{"formula": "tetragonal Y₂NiO₄", "sg": "I4/mmm", "case": "using the La₂NiO₄ cell parameters", "xc": "PBEsol", "maximum atom-resolved spin moment [μ_B]": 1.192}
{"formula": "tetragonal HoPo", "sg": "I4/mmm", "case": "under biaxial strain of +3% in the (001) plane", "xc": "HSE06", "remark": "doubtful: the cells may be in different spin or electronic states, so their differences needn't come from the stated change", "maximum atom-resolved spin moment [μ_B]": 3.049}
{"formula": "trigonal Fe₅Pd", "sg": "P3̄m1", "xc": "PBEsol", "maximum atom-resolved spin moment [μ_B]": 2.780}
{"formula": "monoclinic MnSb₄Se₇", "sg": "C2/m", "case": "parallel spin configuration", "xc": "sX-LDA", "maximum atom-resolved spin moment [μ_B]": 4.685}
{"formula": "tetragonal NpCl₄", "sg": "I4₁/amd", "xc": "r2SCAN", "maximum atom-resolved spin moment [μ_B]": 2.939}
{"formula": "CdNi2Br6", "sg": "P-31m", "xc": "r2SCAN+rVV10+SOC", "maximum atom-resolved spin moment [μ_B]": 1.518, "largest orbital moment magnitude on any atom [μ_B]": 0.070}
{"formula": "trigonal TlNiAlF₆", "sg": "P312", "xc": "DD-RSH-CAM", "maximum atom-resolved spin moment [μ_B]": 1.871}
{"formula": "Cu2FeAlO4", "sg": "P-3m1", "xc": "r2SCAN", "maximum atom-resolved spin moment [μ_B]": 4.071}
{"formula": "monoclinic MgVI₄", "sg": "C2/m", "case": "parallel spin configuration", "xc": "LDA+U", "maximum atom-resolved spin moment [μ_B]": 2.759}
{"formula": "bixbyite Mn₂O₃", "sg": "Ia3̄", "xc": "vdW-DF-C09", "maximum atom-resolved spin moment [μ_B]": 3.781, "experiment": "Mn2O3 (Pbca): ordered moment 3.3 μB (for Mn, 2 K, neutron powder diffraction)"}
{"formula": "monoclinic Sc₃CrN₄", "sg": "P2/c", "xc": "optPBE-vdW", "maximum atom-resolved spin moment [μ_B]": 2.442}
{"formula": "monoclinic NiWO₄", "sg": "P2/c", "case": "pressure: 6 GPa", "xc": "HSE06", "maximum atom-resolved spin moment [μ_B]": 1.714, "experiment": "NiWO4 (P2/c): ordered moment 2.25 μB (for Ni, by neutron diffraction, on a single crystal)"}
{"formula": "monoclinic MgMnMo₂O₈", "sg": "P2", "case": "under biaxial strain of -0.5% in the (010) plane", "xc": "mTASK", "maximum atom-resolved spin moment [μ_B]": 4.600}
{"formula": "trigonal CsInVCl₆", "sg": "P312", "case": "90° spin spiral", "xc": "PBEsol", "maximum atom-resolved spin moment [μ_B]": 2.458, "total energy difference ΔE relative to the FM-initialised state [meV per V atom]": -0.258}
{"formula": "In2MnZnF6", "sg": "Fm-3m", "case": "-2% uniaxial strain along [110]", "xc": "r2SCAN", "maximum atom-resolved spin moment [μ_B]": 4.423, "mL (most magnetic element) [μ_B]": 0.002, "strain-induced change in total energy [meV per atom]": 1.136, "uniaxial stress σ (positive in tension) [GPa]": -1.299}
{"formula": "tetragonal Ti₈CoPd₃", "sg": "P4/mmm", "case": "under biaxial strain of +3% in the (110) plane", "xc": "PBEsol", "remark": "doubtful", "maximum atom-resolved spin moment [μ_B]": 0.586}
{"formula": "triclinic CuS₂C₂O₆F₆", "sg": "P1̄", "case": "under uniaxial strain of -1.5% in the [010] direction, other dimensions fixed", "xc": "HSE06+D3(BJ)", "maximum atom-resolved spin moment [μ_B]": 0.814}
{"formula": "tetragonal FePO₄", "sg": "I4₁/a", "case": "pressure: 6 GPa", "xc": "HSE06", "maximum atom-resolved spin moment [μ_B]": 4.226, "experiment": "FePO4 (Pnma): ordered moment 4.15 μB (for Fe, at 2 K, by neutron diffraction, on a powder)"}
{"formula": "monoclinic Cu₂NiO₂", "sg": "C2/c", "case": "parallel spin configuration", "xc": "PBEsol+SOC", "maximum atom-resolved spin moment [μ_B]": 1.326, "largest orbital moment magnitude on any atom [μ_B]": 0.144}
{"formula": "1:2 ordered perovskite Ba₃NiNb₂O₉", "case": "under uniaxial strain of -2.25% in the [112̄0] direction, other dimensions fixed", "xc": "PBEsol", "maximum atom-resolved spin moment [μ_B]": 1.552, "strain-induced change in total energy [meV per atom]": 6.327, "uniaxial stress σ (positive in tension) [GPa]": -6.558, "experiment": "unstrained Ba3NiNb2O9 (P-3m1): ordered moment 1.81 μB (for Ni, 2 K, neutron powder diffraction)"}
{"formula": "triclinic C₆H₁₆CoN₁₀O₈", "sg": "P1̄", "case": "under biaxial strain of +3.6% in the (001) plane", "xc": "optPBE-vdW", "maximum atom-resolved spin moment [μ_B]": 2.642}
{"formula": "tetragonal BeMn₃Te₄", "sg": "P4̄m2", "case": "+2.25% strain applied along the [110] axis", "xc": "B1WC", "maximum atom-resolved spin moment [μ_B]": 4.397}
{"formula": "rhombohedral YMn₃Al₃GaO₁₂", "sg": "R3̄", "case": "↑↑↓ spin order", "xc": "r2SCAN", "maximum atom-resolved spin moment [μ_B]": 3.281, "energy relative to the ferromagnetically initialized state [meV per Mn atom]": -13.05}
{"formula": "Na2Li2MoO4", "sg": "C2/m", "xc": "HSE06", "remark": "doubtful: differences from other cells or methods may come from unequal k-meshes, smearings or other settings", "maximum atom-resolved spin moment [μ_B]": 1.274}
{"formula": "rhombohedral PtCo₃Ga₄", "sg": "R3", "case": "ferromagnetic configuration", "xc": "HSE06", "maximum atom-resolved spin moment [μ_B]": 1.506}
{"formula": "trigonal FeGa₂S₄", "case": "ferromagnetic configuration", "xc": "r2SCAN+rVV10", "maximum atom-resolved spin moment [μ_B]": 3.507}
{"formula": "monoclinic MnAsS₄", "sg": "C2/m", "case": "parallel spin configuration", "xc": "r2SCAN+rVV10", "maximum atom-resolved spin moment [μ_B]": 2.847}
{"formula": "LiLa2RuO6", "sg": "C2/m", "xc": "M06", "maximum atom-resolved spin moment [μ_B]": 2.068, "experiment": "LiLa2RuO6 (P21/c): ordered moment 2.2 μB (for Ru, give or take 0.2, by neutron diffraction)"}
{"formula": "cubic perovskite TlNiF₃", "sg": "Pm3̄m", "case": "under biaxial strain of +1% in the (110) plane", "xc": "r2SCAN+rVV10", "maximum atom-resolved spin moment [μ_B]": 1.742}
{"formula": "tetragonal CeMnNiGe₂", "sg": "I4̄m2", "xc": "LDA", "maximum atom-resolved spin moment [μ_B]": 2.569}
{"formula": "rhombohedral FeBr₃", "sg": "R3̄", "case": "pressure: 2 GPa", "xc": "LAK", "maximum atom-resolved spin moment [μ_B]": 3.921, "experiment": "FeBr3 (R-3) at ambient pressure: ordered moment 4.9 μB (single crystal, for Fe, 4.8 K, single-crystal neutron diffraction)"}
{"formula": "tetragonal LiMnAs", "sg": "P4/nmm", "xc": "PBEsol", "maximum atom-resolved spin moment [μ_B]": 3.434, "experiment": "ordered moment 3.72 μB (for Mn, at 1.6 K, by neutron diffraction, on a powder)"}